compound; symmetry; case; theory; remark; result; experimental value
ScInN₂; C2/m; +0.8% strain applied along the [001] axis; SevenNet-l3i5+D3(BJ) (machine-learned potential); -; volume 12 Å³ per atom; -
MoVS2Se2; P-6m2; -1.5% biaxial strain in the (0001) plane; PBE+D3(BJ); -; "density of states within about 0.2 eV of the Fermi level 0.456 states/eV per atom; spin polarisation near the Fermi level -34.29 %; largest spin moment on one atom 0.610 μB; energy relative to the unstrained cell 6.152 meV/atom; mean in-plane stress, positive in tension -3.506 GPa"; -
AgAu₂VO₄; C2/c; -; PBE+U; -; magnetic moment 0.0 μB per atom; -
Cu₂ZnGeTe₄; I4̄2m; biaxially strained by +2.4% in the (001) plane, cell otherwise fixed; DFT-LDA; -; calculated band gap 0.0 eV; -
WMoS₂Se₂; -; 2D sheet; HSE; doubtful; ionization energy 5.8 eV; -
HfSiCSn; Cm; external pressure of 0.5 GPa; r²SCAN; -; volume 18 Å³ per atom; -
copper (Cu); -; -; BLYP; doubtful; bulk modulus 117 GPa; bulk modulus = 137.1 GPa (300 K, ultrasonic pulse-echo)
Cu₂ZrPd; P4/mmm; -; EAM (force field); -; "shear modulus (Hill average) 34.46 GPa; Young's modulus (Hill average) 95.58 GPa; elastic constant C11 212.0 GPa; elastic constant C12 71.52 GPa; elastic constant C13 137.1 GPa; elastic constant C33 151.4 GPa"; -